[LDA] Sr2Ni4Ga3Sn [C222], Al substituting for Ga (4-fold site), 1 in 9 (remark: doubtful: it includes the strain energy of another functional's geometry): ΔE_sub = 0.0 eV
[HSE12s] Ru4Al3B2 [#123], neutral aluminum vacancy (next to 2 Al, 4 B and 8 Ru), 36-atom supercell: average DOS within approximately ±0.4 eV of the Fermi level = 0.244 states/eV per atom
[BEEF-vdW] Ba2PdZn3Ga4 [#115], neutral barium vacancy, supercell size: 30 atoms, reference: pure elements (remark: doubtful: it includes the strain energy of another functional's geometry): formation enthalpy = 2.7 eV
[PBEsol] (110)-oriented BaCa3Ge2 surface [#26], 4.3 Å thin film (remark: doubtful): electron work function = 2.3 eV
[LDA] CaGa3Al [#107], neutral gallium on the aluminum site, supercell size: 25 atoms, reference: pure elements (remark: doubtful: it includes the strain energy of another functional's geometry): formation enthalpy = -0.2 eV
[r2SCAN] Ti2Pt9In [#123], neutral indium on the platinum site (site 2 of 4), 24-atom supercell: average DOS within approximately ±0.4 eV of the Fermi level = 0.539 states/eV per atom
[DD-PBE0] TeO3 [R-3c]: calculated largest eigenvalue gap in the neighborhood of the Fermi level = 3.311 eV, calculated highest occupied to lowest unoccupied eigenvalue gap = 3.311 eV [measured: band gap 3.25 eV (VF3-type rhombohedral (phase I, beta-TeO3), powder)]
[PET-OMAD-S (machine-learned potential)] TaNbC2 [#123]: ΔE_mix vs. Fm-3m NbC and Fm-3m TaC = -4.245 meV/atom
[r2SCAN+SOC] h-tungsten trioxide [#191], platinum incorporated on the tungsten sublattice, with 11.1% platinum (remark: doubtful: the moment doesn't fit the electron count, so bands are partly filled on this k-mesh): total spin magnetic moment of the cell = 1.8 μ_B, highest spin moment of any atom = 0.478 μ_B, largest single-atom μ_orb (magnitude) = 0.107 μ_B
[r2SCAN] AuAg4Ga [Amm2], neutral Au-on-Ga antisite, 36-atom cell: average outward movement of the atoms coordinating the defect site = 0.012 angstrom, maximum change in position of a host atom = 0.114 angstrom
[HISS] Rh6Zn5B [Immm], (001) surface, 12.2 Å film: calculated VBM–CBM gap = 0.0 eV
[r2SCAN+SOC] W2S3Te [#12], ultrathin sheet, 4-layer stack: EA = 3.5 eV
[r2SCAN+rVV10] PbCdBr2I2 [#12], ultrathin sheet, 1-layer-thick film: ionization energy = 6.7 eV
[MS-PBEl] Mg3HfAu4 [P4/mmm]: average DOS within approximately ±0.2 eV of the Fermi level = 0.450 states/eV per atom
[PBEsol+DMFT] Nb2Pd9Sb [P4/mmm], Cr substituting for Nb, 1 in 4: maximum long-time d-shell magnetic moment in the paramagnetic phase = 4.481 μ_B, largest instantaneous d-shell magnetic moment = 4.543 μ_B
[evGW0@r2SCAN] AgHg2AlSe4 [#121]: calculated largest eigenvalue gap in the neighborhood of the Fermi level = 0.609 eV, calculated highest occupied to lowest unoccupied eigenvalue gap = 0.609 eV
[PET-OMat-S+D3(BJ) (machine-learned potential)] SC16 gallium arsenide, bromine incorporated on the arsenic sublattice, 1-in-16 replacement: ΔE_sub = 0.0 eV
[r2SCAN] V2MoSi [#131], neutral silicon on the vanadium site, 32-atom supercell: average outward movement of the atoms coordinating the defect site = 0.022 angstrom, maximum change in position of a host atom = 0.073 angstrom
[PBEsol] Nb2Pd [I4/mcm], (101) surface, 9.9 Å film: calculated VBM–CBM gap = 0.0 eV
[r2SCAN] Pt7Ag2 [P-31m], (0001) surface, 6.9 Å film: specific surface energy = 1.4 J m-2
[PBEsol] (100)-oriented YFeGe surface [#139], 6.0 Å thin film: magnetic moment per atom = 0.4 μB per atom
[r2SCAN] MnGa4 [Im-3m], Al substituting for Mn, 1 in 8: ΔE_sub = 2.9 eV
[HSE06] Ge2Sb4SeTe7 [#6], bromine incorporated on the tellurium sublattice (site 2 of 7), 1-in-14 replacement (remark: doubtful: it includes the strain energy of another functional's geometry): ΔE_sub = 0.2 eV
[PBEsol] TaMo, slab cut parallel to the (001) plane, approximately 11 Å thick, {110} in cubic notation, with tungsten replacing the outermost tantalum: avg. NN distance r_NN = 2.698 angstrom, separation of the outermost nuclei along the surface normal = 8.951 angstrom, separation between a replacement atom and the closest atom in the rest of the thin film = 2.739 angstrom